DFT results

Calculations on InSb (indium antimonide) with HSE06+D3 yield a calculated least direct gap of 0.60 eV. In experiments on it, the band gap is 0.18 eV (cubic, 300 K).
Calculations on CoPS3 (cobalt phosphorus trisulfide) (C2/m) with RPBE (remark: it relaxed far from the starting structure; in its own antiferromagnetic order) yield a magnetic moment of 0.00 μB/atom.
Calculations on Mo2C (dimolybdenum carbide) (Pbcn) with r2SCAN meta-GGA yield a lattice constant a of 4.721 Å, a lattice constant b of 6.053 Å and a lattice constant c of 5.211 Å. Experiment gives Mo2C (Pbcn) a = 4.731 Å (powder XRD, on the paper's own axes).
Calculations on RbAuI3 (C2/m) with r²SCAN0 yield a lattice constant a of 13.254 Å, a lattice constant b of 7.899 Å, a lattice constant c of 9.175 Å and a cell angle β of 116.90 degrees. When it is measured, a = 13.447, b = 7.873, c = 8.767 Å (single crystal, 200 K, single-crystal X-ray diffraction, on the paper's own axes).
Calculations on rock-salt sodium iodide with DFT (PBE) yield a longitudinal speed of sound of 2.71 km/s, a transverse speed of sound of 1.53 km/s and a Debye temperature of 155 K. In experiments on it, the longitudinal speed of sound is 2.72 km/s (298 K), the transverse speed of sound is 1.518 km/s (NaCl structure, polycrystal, derived from elastic constants and density, VRH average) and the Debye temperature is 164 K (cubic, single crystal).
Calculations on hexagonal lanthanum oxide with PBE+D3 yield an isotropic shear modulus of 41.7 GPa, an isotropic Young's modulus of 112 GPa, an isotropic Poisson's ratio of 0.343, an elastic constant C11 of 206 GPa, an elastic constant C12 of 124 GPa and an elastic constant C13 of 82.4 GPa.
Calculations on BaMn2Sb2 (I4/mmm) with r²SCAN0 yield a spin moment of Mn of 4.51 μB. In experiments on it, the ordered moment is 3.83 μB (for Mn, at 6 K, by neutron diffraction, on a single crystal).
Calculations on CdI2-type germanium diiodide (lattice parameters and atomic positions from r2SCAN+rVV10) with G₀W₀@HSE06 yield a calculated least direct gap of 3.00 eV. As measured, GeI2 (P-3m1) has a band gap of 2.59 eV (optical measurement).
With r2SCAN meta-GGA, we obtain for alpha-beryllium hydride a bulk modulus of 27 GPa.
Calculations on ZrCl4 (zirconium tetrachloride) (P2/c) with RPBE (remark: it relaxed far from the starting structure) yield a formation energy of -1.83 eV/atom. Measurements on it find a formation enthalpy of -2.032 eV/atom (single crystal, 298 K).
With HSE06 hybrid DFT, we obtain for tarapacaite (potassium chromate) a calculated least direct gap of 4.67 eV.
With B3LYP, we obtain for zinc-blende BeS (F-43m) (on the r2SCAN structure) a calculated least direct gap of 7.26 eV.
With r²SCAN+D3, we obtain for hedenbergite (CaFeSi2O6) a lattice constant a of 9.819 Å, a lattice constant b of 8.946 Å, a lattice constant c of 5.213 Å and a cell angle β of 104.22 degrees. Measurements on CaFeSi2O6 (C2/c) find a = 9.843, b = 9.007, c = 5.24 Å (1.4 K, powder neutron diffraction, on the paper's own axes).
Calculations on B1 manganese(II) oxide with PBE+D3 (remark: D3 may have made this false) yield a spin moment of Mn of 4.06 μB. In experiments on it, the ordered moment is 4.79 μB (for Mn).
Calculations on antifluorite beryllium carbide with BLYP yield a bulk modulus of 196 GPa.
With B3LYP, we obtain for tetragonal CsAuBr3 perovskite (I4/mmm) a formation energy of -1.04 eV/atom.
Calculations on CdTe (cadmium telluride) with r²SCAN+rVV10 yield a TO phonon at Γ of 140 cm⁻¹. Experiment gives it a zone-centre TO phonon of 147 cm⁻¹ (zinc-blende, 80 K, Raman scattering).
With DFT (PBE), we obtain for Nd10OSe14 (I41/acd) a volume of 25.9 Å³/atom. In experiments on Nd10OSe14 (I41/acd), the volume is 25.10 Å³/atom (293 K, diffraction).
With BLYP, we obtain for Au (gold) an isotropic shear modulus of 6.63 GPa, an isotropic Young's modulus of 19.5 GPa, an isotropic Poisson's ratio of 0.469, an elastic constant C11 of 110 GPa, an elastic constant C12 of 99.6 GPa and an elastic constant C13 of 99.6 GPa. When it is measured, the shear modulus is 28.5 GPa (polycrystal, hard drawn), the Young's modulus is 80 GPa, the Poisson's ratio is 0.42 (fcc), the C11 is 201.6 GPa (single crystal, 0 K) and the C12 is 163.8 GPa (fcc, single crystal, 298 K, adiabatic).
With HSE06 hybrid DFT, we obtain for pyrochlore-type lanthanum zirconate an elastic constant C33 of 288 GPa, an elastic constant C44 of 95.1 GPa and an elastic constant C66 of 95.1 GPa.
With r²SCANh, we obtain for chalcopyrite copper aluminum ditelluride (lattice parameters and atomic positions from r2SCAN+rVV10) a calculated band gap of 2.30 eV. Experiment gives it a band gap of 2.06 eV (chalcopyrite, 300 K).
Calculations on LiIn (Fd-3m) with PBE+D3 yield a longitudinal speed of sound of 3.30 km/s, a transverse speed of sound of 1.58 km/s and a Debye temperature of 175 K.
Calculations on CaB3O3(OH)5·4H2O (P21/c) with HSE06+D3 yield a calculated least direct gap of 6.97 eV.
Calculations on A15 Nb3Pb (Pm-3n) with PBE0 yield a formation energy of -0.04 eV/atom. In experiments on it, the formation enthalpy is -41.6 kJ/mol (high-temperature direct synthesis calorimetry).